Computed values

Within HSE, LaIr₃B₂ (P6/mmm) is found to have a calculated band gap of 0.00 eV. Experiment gives it a band gap of 0 eV (a metal, no gap).
Within Boltzmann equation in PET-MAD, on a structure that the potential relaxed and DFT didn't, Cs₂SrGeO₄ (P2₁/c) (temperature: 300) is found to have a share of the lattice thermal conductivity that is tunnelling between modes at 300 K by the Boltzmann equation in a learned potential of 34.39 %, a share of the heat-carrying phonons' scattering that is by four-phonon collisions at 300 K by the Boltzmann equation in a learned potential of 10.7 %, a free path beyond which half of the heat is carried at 300 K by the Boltzmann equation in a learned potential of 10.1 nm, a lattice thermal conductivity along a at 300 K by the Boltzmann equation in a learned potential of 0.74 W/(m K), a lattice thermal conductivity along b at 300 K by the Boltzmann equation in a learned potential of 0.74 W/(m K) and a lattice thermal conductivity along c at 300 K by the Boltzmann equation in a learned potential of 0.80 W/(m K).
Mn₃Ta₂O₈ (C2/c) was studied in r2SCAN+U, where its formation energy equals -2.70 eV per atom.
Within r2SCAN+rVV10, KLiMgSiS₄ (I-4) (temperature: 300) is found to have a lattice thermal conductivity in its best direction at 300 K by the Boltzmann equation in r2SCAN of 3.43 W/(m K), a mean lattice thermal conductivity with one isotope of each element at 300 K by the Boltzmann equation in r2SCAN of 2.95 W/(m K), a share of the heat-carrying phonons' scattering that is by four-phonon collisions at 300 K by the Boltzmann equation in r2SCAN of 10.0 %, a free path beyond which half of the heat is carried at 300 K by the Boltzmann equation in r2SCAN of 18.3 nm, a lattice thermal conductivity along a at 300 K by the Boltzmann equation in r2SCAN of 3.43 W/(m K) and a lattice thermal conductivity along b at 300 K by the Boltzmann equation in r2SCAN of 3.43 W/(m K).
Within HSE, Li₅Zn₂Ni₃In₅O₁₅ (C2) is found to have a calculated least direct gap of 3.35 eV.
CdSiO₃ (I4₁/a) (wavelength: 248, thickness: 2000, diameter: 80, bias: 5, gap: HSE06, bands: semilocal) was studied in AMSET (on r2SCAN's bands), where its mobility of electrons in the photodiode equals 70.1 cm²/(V s) and its mobility of holes in the photodiode equals 4.7 cm²/(V s).
Within r²SCAN, rock-salt ScN is found to have a bulk modulus of 213 GPa. Experiment gives ScN (Fm-3m) a bulk modulus of 221 GPa (powder, synchrotron XRD in a diamond anvil cell to 53.9 GPa).
Within r2SCAN+rVV10, the (100) TlSn₂Br₅ surface (Pna2₁) is found to have a surface energy of 0.22 J/m².
Within r²SCAN, TlRh5S8 (P-1) is found to have a bulk modulus of 74 GPa.
Within Boltzmann equation in r2SCAN+rVV10, ZnAlAsSe (R3m) (temperature: 300) is found to have a mean lattice thermal conductivity in r2SCAN with dispersion forces at 300 K of 19.3 W/(m K), a lattice thermal conductivity in its worst direction at 300 K by the Boltzmann equation in r2SCAN of 16.93 W/(m K), a ratio of the best direction's lattice thermal conductivity to the worst's at 300 K by the Boltzmann equation in r2SCAN of 1.21, a mean width of the phonons, as a share of their frequency, at 300 K by the Boltzmann equation in r2SCAN of 0.63 % and a share of the lattice thermal conductivity that is tunnelling between modes at 300 K by the Boltzmann equation in r2SCAN of 0.43 %.
Within r²SCAN, the (131) Ta₂Nb₆B surface (Cmcm) is found to have a work function of 4.44 eV.
InGaO₃ II (temperature: 300) was studied in HSE, where its lattice thermal conductivity along c at 300 K by the Boltzmann equation in HSE06 equals 19.76 W/(m K).